Simulation summary

DFT (PBE) gives ordered Mo0.75W0.25Se3 (No. 75) (remark: doubtful: it includes the strain energy of another functional's geometry) a mixing energy relative to WSe3 and MoSe3 in the P4/ncc structure of -0.039 meV atom⁻¹.
PBE+D3(BJ) gives a 2D form of hexagonal GaTe (No. 194) (3L) a computed smallest valence-to-conduction band gap at the same k-point of 1.084 eV. Experimentally, GaTe (P63/mmc) has a smallest direct gap of 1.45 eV (film, optical transmission).